Simulation summary

compound; space group; lab value; theory; remark; volume [Å³ per atom]
IrPtNi3Al5; P4mm; -; DFT (PBEsol); -; 12.6
Os2 S1 Sb2 Te1; P-1; -; r2SCAN meta-GGA; -; 20.7
Ag4 In2 Zn1; C2/m; -; SG4; -; 18.6
Cu4Hg2SnGeS8; Amm2; -; r2SCAN meta-GGA; -; 20.6
pyrite PdN2; Pa-3; -; MACE-MPA-0 (machine-learned potential); -; 10.8
Al1 C1 Nb1 Zr1; P-3m1; -; MACE-MPA-0 (machine-learned potential); -; 15.9
magnesium metagermanate ilmenite; -; volume = 9.67 Å³/atom (diffraction); TM; -; 9.8
N4 Si2 Sn1; P21/m; -; GFN1-xTB (tight binding); doubtful: it relaxed to a cell whose proportions differ from the given one's by over 8%; 12.2
Rh2 V1; Pnma; -; PET-OMat-S (machine-learned potential); -; 13.9
Hf2TaGe6; C222; -; PET-OMAD-S (machine-learned potential); -; 16.7
Ba1 Cu1 Se3 Y1; P21/m; -; r2SCAN meta-GGA; -; 27.2
Ge1 O1 Zr3; Cmcm; -; r2SCAN meta-GGA; -; 16.8
Ba1 O4 Pb2 Sr1; Cmmm; -; MACE-MPA-0 (machine-learned potential); -; 19.0
Ti8NbWN10; Cmmm; -; DFT (PBEsol); -; 9.5
Ir1 Mg1 Ta1 Zn1; F-43m; -; DFT (PBEsol); -; 15.4
Ir1 P1 Zr1; Pnma; -; DFT (PBEsol); -; 15.1
SrMgZn2F8; Cmmm; -; r2SCAN meta-GGA; -; 13.0
Co2 Ni3 Pt2; R3m; -; EAM (force field); -; 12.0
Au2 Hf1 Hg1 Li2; Cm; -; r2SCAN meta-GGA; -; 17.9
B1 Ga3 In4 Sb8; P3m1; -; PET-OMAD-S (machine-learned potential); -; 29.9
Cu1 Sc6 Se2; P-62m; -; DFT (PBEsol); -; 19.1
Mg2Pt3Pd8; P-1; -; PET-MAD-S 1.6 (machine-learned potential); -; 15.1
P2 Pd1 S6; C2; -; r2SCAN+D3(BJ); -; 20.7
Ca3 Ga3 Ge2 Pd1; P-62m; -; r2SCAN meta-GGA; -; 20.3
Cu3 In1 Se4; I-42m; -; r2SCAN meta-GGA; -; 22.2
cadmium metagermanate perovskite; -; CdGeO3 (C2/c): volume = 13.41 Å³/atom (diffraction); HSE06 hybrid DFT; -; 10.2
Bi4 S5 Se1; C2/m; -; DFT (PBEsol); -; 28.1
Al5 Rh4 Ti1; P4/mmm; -; r2SCAN meta-GGA; -; 13.8
In5 La1 Li1; P4/mmm; -; DFT (PBEsol); -; 24.5
C1 K1 N1 O1; R3m; -; PET-OMAD-S (machine-learned potential); -; 19.9
O8 Si1 Sn3; P2/m; -; r2SCAN meta-GGA; -; 11.0
MnIrCl6; C2; -; rev-vdW-DF2; -; 22.3